rev-vdW-DF2 predicts that CaLi2AsP (Fmm2) (I4mm order) has a density of states within about 0.4 eV of the Fermi level of 0.174 states/eV per atom. HISS predicts that 3R-copper indium oxide has a volume of 13.5 Å³ per atom. In the lab, CuInO2 (R-3m) shows a volume of 13.60 Å³/atom (diffraction). hybrid DFT (HSE06) gives rock-salt scandium mononitride a calculated band gap of 0.91 eV. In the lab, it shows a band gap of 0.9 eV. DD-PBE0 predicts that cubic ScK3F6 has a calculated smallest direct gap of 11.85 eV and a median energy of the optical transitions of 21.93 eV. PET-OMAD-S (machine-learned potential) gives Nb2Li3S11 (C2/c) a formation energy of -0.76 eV per atom. PET-OMAD-S (machine-learned potential) predicts that Zr3PdSi3 (C2/m) (+4.5% biaxial strain in the (001) plane, other dimensions held) has an energy relative to the unstrained cell of 65.07 meV/atom and a mean in-plane stress, positive in tension of 12.39 GPa. DFT (LDA) gives AuRbF6 (R-3m) a calculated smallest direct gap of 2.336 eV. PET-MAD-S 1.6 (machine-learned potential) gives PbNaSeF (P4/nmm) a formation energy of -1.53 eV per atom. PET-OMat-S (machine-learned potential) predicts that LuMgF5 (C2/c) has a volume of 13.9 Å³ per atom. MACE-MPA-0+D3(BJ) (machine-learned potential) gives AgSbO2 (Pma2) a volume of 15.5 Å³ per atom. DFT (r2SCAN) gives ordered In2.5Ga0.5Te4 (I-4) a density of 5.936 g/cm³, a mean distance to the nearest neighbour of 2.819 Å, a lattice constant a of 10.16 Å, a lattice constant c of 9.023 Å and a mean distance from the Te site to its first shell of neighbours of 2.937 Å. TASK predicts that Ba2LuBiO6 (P4/mmm) (P4/mmm order with 33% unlike pairs) has a density of states within about 0.4 eV of the Fermi level of 0.148 states/eV per atom.